First-principles data

tetragonal CuO (#131) by r²SCAN → lattice parameter a 2.894 angstrom, lattice parameter c 5.125 angstrom, mass per unit volume 6.154 g cm⁻³, mean nearest-neighbour (NN) spacing 1.933 angstrom, mean interatomic distance between oxygen and its 4 nearest neighbouring atoms 1.933 angstrom [measured: CuO (C2/c): density 6.48 g/cm³]
tetragonal SnZn$_{2}$Mg$_{3}$ (#123) by r²SCAN (remark: doubtful: the k-mesh, or the interpolation on it, may be too coarse) → lattice parameter a 3.259 angstrom, lattice parameter c 11.01 angstrom
CdAlSiN3 (P21), -1.5% biaxial strain in the (100) plane by HSE → lattice parameter a 5.581 angstrom, b lattice parameter 4.974 angstrom, lattice parameter c 5.595 angstrom, mass per unit volume 5.235 g cm⁻³, mean nearest-neighbour (NN) spacing 1.837 angstrom, shortest Al–neighbor distance in the first coordination shell 1.846 angstrom
monoclinic TaInO$_{4}$ (#12), uniaxial strain ∥ [010]: +1.5% by r²SCAN → lattice parameter a 13.15 angstrom, b lattice parameter 3.947 angstrom, lattice parameter c 6.932 angstrom, mass per unit volume 6.953 g cm⁻³, mean nearest-neighbour (NN) spacing 1.951 angstrom, shortest Ta–neighbor distance in the first coordination shell 1.812 angstrom
monoclinic BaP (#12) by r²SCAN → lattice parameter a 11.15 angstrom, b lattice parameter 4.500 angstrom, lattice parameter c 5.007 angstrom, mass per unit volume 4.497 g cm⁻³, mean nearest-neighbour (NN) spacing 2.721 angstrom, lattice parameter β (conventional cell) 98.47 deg
orthorhombic Al$_{3}$GaLa (#42) by GGA-PBEsol → lattice parameter a 6.034 angstrom, b lattice parameter 6.036 angstrom, lattice parameter c 11.12 angstrom, mass per unit volume 4.747 g cm⁻³, mean nearest-neighbour (NN) spacing 2.699 angstrom, mean interatomic distance between lanthanum and its 16 nearest neighbouring atoms 3.386 angstrom
rhombohedral AlB$_{4}$N$_{3}$P$_{2}$ (#160), ε$_{biax}$ = -3% in the (0001) plane by r²SCAN → lattice parameter a 2.872 angstrom, lattice parameter c 36.37 angstrom, mass per unit volume 3.339 g cm⁻³, mean nearest-neighbour (NN) spacing 1.696 angstrom, shortest B–neighbor distance in the first coordination shell 1.545 angstrom, maximum first-shell bond length around boron 1.961 angstrom
orthorhombic SrO$_{2}$ (#71) by r²SCAN → lattice parameter a 4.234 angstrom, b lattice parameter 4.402 angstrom, lattice parameter c 4.895 angstrom, mass per unit volume 4.354 g cm⁻³, mean nearest-neighbour (NN) spacing 1.851 angstrom, mean interatomic distance between strontium and its 8 nearest neighbouring atoms 2.563 angstrom [measured: SrO2 (tetragonal, I4/mmm): density 4.71 g/cm³ (X-ray density)]
tetragonal Mo$_{2}$AgLaO$_{8}$ (#82), ε$_{biax}$ = -1.5% in the (001) plane by r²SCAN → lattice parameter a 5.291 angstrom, lattice parameter c 11.77 angstrom, mass per unit volume 5.712 g cm⁻³, mean nearest-neighbour (NN) spacing 1.899 angstrom, shortest O–neighbor distance in the first coordination shell 1.775 angstrom, maximum first-shell bond length around oxygen 1.775 angstrom
tetragonal XeF$_{2}$ (#139), pressure: 2 GPa by HSE06+D3 → lattice parameter a 4.118 angstrom, lattice parameter c 6.994 angstrom, mass per unit volume 4.741 g cm⁻³, mean nearest-neighbour (NN) spacing 1.994 angstrom, shortest F–neighbor distance in the first coordination shell 1.994 angstrom, maximum first-shell bond length around fluorine 1.994 angstrom [measured: XeF2 (body-centered tetragonal, I4/mmm) at ambient pressure: a = 4.315, c = 6.995 Å; XeF2 (tetragonal, I4/mmm) at ambient pressure: density 4.32 g/cm³ (calculated from crystal structure)]
BaGeF6 (R-3) by GGA-PBEsol (remark: doubtful) → lattice parameter a 5.461 angstrom, lattice parameter c 15.03 angstrom
hexagonal TiSe$_{2}$ (#186), ε$_{biax}$ = -0.8% in the (0001) plane by r2SCAN+D3(BJ) → lattice parameter a 3.504 angstrom, lattice parameter c 12.38 angstrom, mass per unit volume 5.194 g cm⁻³, mean nearest-neighbour (NN) spacing 2.538 angstrom, shortest Se–neighbor distance in the first coordination shell 2.537 angstrom, maximum first-shell bond length around selenium 2.542 angstrom [measured: unstrained TiSe2 (hexagonal, P-3m1): density 5.26 g/cm³]
hexagonal YRbTe$_{2}$ (#194) by r²SCAN → lattice parameter a 4.514 angstrom, lattice parameter c 17.06 angstrom, mass per unit volume 4.738 g cm⁻³, mean nearest-neighbour (NN) spacing 3.249 angstrom [measured: a = 4.43, c = 17.29 Å]
cubic FeSc$_{3}$O (#221) by r²SCAN → lattice parameter a 4.352 angstrom, mass per unit volume 4.166 g cm⁻³, mean nearest-neighbour (NN) spacing 2.356 angstrom, mean interatomic distance between iron and its 12 nearest neighbouring atoms 3.077 angstrom
monoclinic TaNO (#12), uniaxial strain ∥ [001]: -4.5% by r²SCAN → lattice parameter a 13.11 angstrom, b lattice parameter 3.884 angstrom, lattice parameter c 6.420 angstrom, mass per unit volume 8.843 g cm⁻³, mean nearest-neighbour (NN) spacing 1.936 angstrom, shortest Ta–neighbor distance in the first coordination shell 1.878 angstrom [measured: TaNO (C2/m): a = 12.931, b = 3.874, c = 6.698 Å (powder X-ray diffraction, on the paper's own axes)]
CCl2F2 (Fdd2), at 3 GPa by r2SCAN+D3(BJ) → lattice parameter a 9.533 angstrom, b lattice parameter 13.86 angstrom, lattice parameter c 4.893 angstrom, mass per unit volume 2.484 g cm⁻³, mean nearest-neighbour (NN) spacing 1.500 angstrom, shortest F–neighbor distance in the first coordination shell 1.335 angstrom [measured: CCl2F2 (Fdd2): a = 10.168, b = 14.964, c = 5.1 Å (1.5 K, powder neutron diffraction, on the paper's own axes)]
rhombohedral ordered In$_{0.75}$Ga$_{0.25}$P$_{0.5}$Sb$_{0.5}$ (#160) by r²SCAN → lattice parameter a 4.326 angstrom, lattice parameter c 42.54 angstrom, mass per unit volume 5.199 g cm⁻³, mean nearest-neighbour (NN) spacing 2.578 angstrom, shortest In–neighbor distance in the first coordination shell 2.567 angstrom, maximum first-shell bond length around indium 2.825 angstrom
BaCaO4 (C2/m) by r²SCAN → lattice parameter a 6.234 angstrom, b lattice parameter 5.094 angstrom, mass per unit volume 4.484 g cm⁻³, mean nearest-neighbour (NN) spacing 1.802 angstrom, mean interatomic distance between barium and its 8 nearest neighbouring atoms 2.723 angstrom
PdNiAgIn2 (P3m1), at 12 GPa by r²SCAN → lattice parameter a 4.242 angstrom, lattice parameter c 5.318 angstrom, mass per unit volume 10.07 g cm⁻³, mean nearest-neighbour (NN) spacing 2.575 angstrom, shortest Ag–neighbor distance in the first coordination shell 2.654 angstrom, maximum first-shell bond length around silver 2.904 angstrom
MnCo3Ga4 (P4/mmm), +2% uniaxial strain along [001] by r²SCAN → lattice parameter a 2.854 angstrom, lattice parameter c 11.93 angstrom, mass per unit volume 8.729 g cm⁻³, mean nearest-neighbour (NN) spacing 2.486 angstrom, shortest Ga–neighbor distance in the first coordination shell 2.459 angstrom, maximum first-shell bond length around gallium 2.854 angstrom
triclinic Zn$_{6}$S$_{2}$TeSe$_{3}$ (#1), uniaxial strain ∥ [001]: +1.5% by r²SCAN → lattice parameter a 6.882 angstrom, b lattice parameter 6.914 angstrom, lattice parameter c 7.021 angstrom, mass per unit volume 5.016 g cm⁻³, mean nearest-neighbour (NN) spacing 2.397 angstrom, shortest Te–neighbor distance in the first coordination shell 2.593 angstrom
monoclinic AgSbTe (#12) by r²SCAN → lattice parameter a 8.034 angstrom, b lattice parameter 4.599 angstrom, lattice parameter c 9.426 angstrom, mass per unit volume 6.813 g cm⁻³, mean nearest-neighbour (NN) spacing 2.801 angstrom, lattice parameter β (conventional cell) 90.56 deg
W2Ti2S7Se (P3m1), -1.5% biaxial strain in the (0001) plane by r2SCAN+D3(BJ) → lattice parameter a 3.205 angstrom, lattice parameter c 24.76 angstrom, mass per unit volume 5.781 g cm⁻³, mean nearest-neighbour (NN) spacing 2.410 angstrom, shortest W–neighbor distance in the first coordination shell 2.412 angstrom, maximum first-shell bond length around tungsten 2.412 angstrom
trigonal AlScYN$_{3}$ (#156), uniaxial strain ∥ [0001]: +2% by GGA-PBEsol → lattice parameter a 3.169 angstrom, lattice parameter c 7.858 angstrom, mass per unit volume 4.930 g cm⁻³, mean nearest-neighbour (NN) spacing 2.219 angstrom, shortest N–neighbor distance in the first coordination shell 2.148 angstrom, maximum first-shell bond length around nitrogen 2.353 angstrom